Simulation summary

| formula | space group | functional | remark | result | measured |
|---|---|---|---|---|---|
| MgZn2Se3 | Cc, #9 | Boltzmann equation in r²SCAN | - | κph anisotropy ratio (max/min, 300 K, r2SCAN-BTE) 1.15; κ_lat along the lowest-conductivity axis (T = 300 K, BTE, r²SCAN) 10.69 W/m-K; r2SCAN BTE mode-averaged phonon linewidth normalized by frequency at 300 K 0.85 %; orientationally averaged κ_lat at 300 K from r2SCAN 11.44 W/m-K | MgZn2Se3 (alloy, P63mc): thermal conductivity = 2.287 W/(m K) (295 K, photopyroelectric calorimetry) |
| Sn3Se4 | R-3m, #166 | Boltzmann equation in r²SCAN+rVV10 | without scattering by electrons; metallic, and in good metals electrons carry most of the heat; the lattice part leaves out scattering by electrons, so may be too high | κph anisotropy ratio (max/min, 300 K, r2SCAN-BTE) 5.92; vdW-corrected r2SCAN phonon thermal conductivity κph in the direction of poorest heat conduction at 300 K 0.408 W/m-K | - |